Formula  Space group  System  Method  Remark  Result  expt.
orthorhombic S2TeZn3  I212121  +1% biaxial strain in the (001) plane  PBEsol  -  lowest optical phonon at the zone centre (negative if imaginary) 45.91 cm⁻¹  -
Ta3V2CN4  P-6m2  -  vdW-DF2  -  density of states within about 0.2 eV of the Fermi level 0.400 states/eV per atom  -
hexagonal close-packed Ni  -  -  BEEF-vdW  -  net magnetic moment 0.61 μB per atom  Ni (Fm-3m): saturation moment per atom = 0.6 μB (bulk value)
NaHS  P21/m  -  BEEF-vdW  -  computed smallest direct gap 3.360 eV  -
tetragonal ordered Ga0.5Al0.5N  P4/mmm  at 12 GPa  PBEsol  without LO-TO splitting  highest zone-center phonon frequency 685 cm⁻¹  -
trigonal tantalum molybdenum vanadium carbide (TaMo4VC3)  P3m1  -  PBEsol  -  lowest optical phonon at the zone centre (negative if imaginary) 69.38 cm⁻¹; resistivity from phonons at 300 K (in the basal plane) 13.07 μΩ cm; resistivity from phonons at 300 K (along c) 21.61 μΩ cm; electron-phonon coupling constant λ 0.308; electrons' mean free path at 300 K 8.245 nm  -
rhombohedral lead cadmium tin sulfide (Pb2CdSn2S5)  R-3m  +1.5% biaxial strain in the (0001) plane  HSE06  -  computed smallest direct gap 0.670 eV  -
tetragonal ordered HgSe0.125Te0.875  P-42m  -  PET-MAD-S 1.6 (machine-learned potential)  -  lowest optical phonon at the zone centre (negative if imaginary) 20.98 cm⁻¹; mean lattice thermal conductivity at 300 K 0.816 W/(m K); lattice thermal conductivity across the c axis at 300 K 0.854 W/(m K); lattice thermal conductivity along the c axis at 300 K 0.740 W/(m K); mean lattice thermal conductivity at 300 K with a single isotope of each element 0.817 W/(m K)  -
tetragonal titanium tungsten silicide (TiW5Si4)  P4/mmm  -  MACE-MPA-0 (machine-learned potential)  -  shear modulus (Hill average) 81.13 GPa; Young's modulus (Hill average) 220.6 GPa; elastic constant C11 388.0 GPa; elastic constant C12 176.1 GPa; elastic constant C13 199.4 GPa; elastic constant C33 442.5 GPa  -
triclinic ordered Mg0.25Zn0.75GeAs2  P1  -  PBEsol  -  highest zone-centre vibration of the computed cell 310.4 cm⁻¹; energy of mixing from ZnGeAs2 and MgGeAs2 in the Pna21 structure 6.427 meV/atom  -
hexagonal ordered K0.5Li0.5O  P63/mmc  -  HSE06  -  computed band gap 3.38 eV  -
hexagonal tantalum tin selenide (TaSnSe2)  P-6m2  -  r2SCAN+SOC  -  volume 23.7 Å³ per atom  -
Na2SiN2  C2/m  -  AFQMC  -  cohesive energy 3.549 eV/atom  -
YAu2Al2  I4/mmm  -  PET-MAD-S 1.6 (machine-learned potential)  -  elastic constant C44 36.97 GPa; Poisson's ratio (Hill average) 0.374; longitudinal speed of sound in a polycrystal 4.006 km/s; transverse speed of sound in a polycrystal 1.798 km/s; elastic Debye temperature 223.8 K  -
Mg2CdZn2S5  I-4m2  -  TASK  -  mean electron effective mass 0.28 electron masses  -
hexagonal AsNa3Sb2Sr3  P-62m  -  rVV10  -  computed band gap 0.87 eV  -
orthorhombic strontium palladium arsenide (Sr3PdAs4)  Immm  -  PBEsol  -  lowest optical phonon at the zone centre (negative if imaginary) 53.28 cm⁻¹  -
NbAs  R3m  -  r2SCAN  -  density of states within about 0.2 eV of the Fermi level 0.560 states/eV per atom; mean Fermi velocity 3.267 10⁵ m/s; Drude plasma energy (mean over directions) 3.533 eV; Drude plasma energy (in the basal plane) 4.027 eV; Drude plasma energy (along c) 2.235 eV; resistivity times mean free path, ρλ (mean over directions) 16.39 10⁻¹⁶ Ω m²  -
tetragonal ordered NaAl0.5Ga0.5Se2  I-42m  -  r2SCAN  -  static dielectric constant 13.1  -
hexagonal F  P63/m  -  HSE06+D3  doubtful: two programs disagree under rVV10  volume 17.5 Å³ per atom  -
beta-AgAlO2  -  -  HSE06  -  formation energy -1.98 eV per atom  -
In4AlP4Sb  Imm2  +1.5% uniaxial strain along [010]  HSE06  without LO-TO splitting  highest zone-center phonon frequency 394 cm⁻¹  -
La4S4TeSe  C2/m  -  SG4  -  volume 33.4 Å³ per atom  -
rhombohedral calcium bismuth bromide (Ca2BiBr)  R-3m  +1% uniaxial strain along [0001]  r2SCAN  -  energy relative to the unstrained cell 0.293 meV/atom; uniaxial stress, positive in tension 0.287 GPa  -
HfPd2In  Fm-3m  -  PBEsol  without LO-TO splitting  highest zone-center phonon frequency 157 cm⁻¹  -
CrSe2  R-3m  -  HISS  -  largest spin moment on one atom 3.109 μB  -
hexagonal La-Ni-Zn compound LaNi3Zn2  P6/mmm  -  PBEsol  -  volume 14.9 Å³ per atom  -
chalcopyrite As2SnZn  -  -  vdW-DF2  -  volume 28.9 Å³ per atom  volume = 25.04 Å³/atom (diffraction)
rhombohedral calcium gold silicide (Ca2Au3Si)  R-3m  on the lattice of Ca2Pd3Si  PBEsol  without LO-TO splitting  highest zone-center phonon frequency 341 cm⁻¹  -
cubic Mo-Ni-Al compound MoNiAl2  Fm-3m  +2% biaxial strain in the (001) plane  EAM (force field)  -  volume 15.1 Å³ per atom  -
orthorhombic ordered CaZn2Al1.5Ga0.5  C222  -  LDA  -  volume 17.9 Å³ per atom  -
Sr2CaS3  P-3m1  -  PBEsol  -  highest zone-centre vibration of the computed cell 288.9 cm⁻¹  -